Simulation summary

In5Sc3N8 (Cmm2)
functional: GGA-PBEsol
atomic volume: 15 Å^3/atom

Mg4GeSiO8 (F-43m)
functional: SCAN
formation energy per atom: -2.9 eV atom⁻¹

SbTiNbO6 (P-1), +0.5% biaxial strain parallel to (001)
functional: r²SCAN
calculated energy gap: 2.6 eV

TiCr3N4 (Pm-3m)
functional: AM05
magnetic moment per atom: 0.9 μB per atom

HfZrTi2O8 (P422)
functional: GGA-PBE
calculated energy gap: 2.9 eV

Fe2Pt3Ni3 (P-4m2)
functional: PET-OMat-S (machine-learned potential)
lowest zone-center optical phonon frequency (negative if imaginary): 90.08 cm^-1

wurtzite zinc oxide
functional: LDA
atomic volume: 11 Å^3/atom
experimental value: volume = 11.80 Å³/atom (diffraction)

Zr2PbO3 (P-6m2)
functional: LDA
formation energy per atom: -2.4 eV atom⁻¹

InAlO3 (Pm-3m)
functional: SevenNet-0 (machine-learned potential)
polycrystalline shear modulus in the Voigt-Reuss-Hill approximation: 68.76 GPa
Hill-averaged Young's modulus: 183.9 GPa
C11: 268.4 GPa
C12: 148.1 GPa
C44: 75.21 GPa
Poisson's ratio (Voigt–Reuss–Hill average): 0.337

WMoSe4, two-dimensional crystal
functional: GGA-PBE
electron affinity χ: 3.8 eV

TaNbS5 (Imma), P = 0.5 GPa
functional: GGA-PBE
atomic volume: 25 Å^3/atom

Cu3Au-type Ni3Mn, +0.5% biaxial strain parallel to (111)
functional: GGA-PBEsol
calculated energy gap: 0.0 eV
experimental value: unstrained Ni3Mn (ordered fcc, Pm-3m): band gap = 0 eV (metallic, no gap)

ZrSSe (P63mc)
functional: HSE06@PBE
calculated smallest valence-to-conduction band gap at the same k-point: 2.305 eV

O (P3221)
functional: r2SCAN+D3(BJ)
density: 2.295 g/cm^3
mean nearest-neighbor separation: 1.431 angstrom
a: 6.267 angstrom
unit-cell edge length c: 3.064 angstrom
mean distance between the oxygen site and the 2 closest atoms: 1.431 angstrom
experimental value: O2 (solid): density = 1.36 g/cm³

TaMo2 (Fmmm)
functional: r²SCAN
remark: doubtful: it includes the strain energy of another functional's geometry
formation energy per atom: -0.1 eV atom⁻¹

Ta2O5 (tantalum pentoxide) (Pmm2), +2% biaxial strain parallel to (100)
functional: GGA-PBE
a: 3.853 angstrom
lattice parameter b: 7.565 angstrom
unit-cell edge length c: 6.356 angstrom
density: 7.923 g/cm^3
mean nearest-neighbor separation: 1.950 angstrom
shortest O–X distance (X in the first shell): 1.919 angstrom
experimental value: unstrained Ta2O5 (phase not stated): density = 8.02 g/cm³

SiGe3 (P-4m2), +1.2% biaxial strain in the (001) plane
functional: Tersoff (force field)
remark: without LO-TO splitting
highest-frequency Γ mode without LO–TO splitting: 430 cm^-1

fluorite thorium dioxide, +1% biaxial strain parallel to (001)
functional: GGA-PBEsol
atomic volume: 15 Å^3/atom
experimental value: unstrained ThO2 (Fm-3m): volume = 14.63 Å³/atom (diffraction)

K2NaAlF6 (Fm-3m), -0.75% biaxial strain in the (111) plane
functional: GGA-PBE
atomic volume: 14 Å^3/atom
experimental value: unstrained K2NaAlF6 (Fm-3m): volume = 13.36 Å³/atom (diffraction)

Li3NbS4 (P-43m)
functional: MACE-MPA-0 (machine-learned potential)
atomic volume: 29 Å^3/atom

Ga4SeS3 (P3m1)
functional: GLLB-SC
calculated energy gap: 2.3 eV

BaSrZrTiO6 (Pmmm)
functional: PBE0
calculated smallest valence-to-conduction band gap at the same k-point: 4.604 eV

BaCaF4 (P4/mmm), +1% biaxial strain in the (001) plane
functional: GGA-PBE
electron effective mass: 0.60 m₀

NaZnF3 (sodium zinc fluoride) (Pnma), +3% biaxial strain in (001), no Poisson relaxation
functional: GGA-PBEsol
calculated smallest valence-to-conduction band gap at the same k-point: 3.545 eV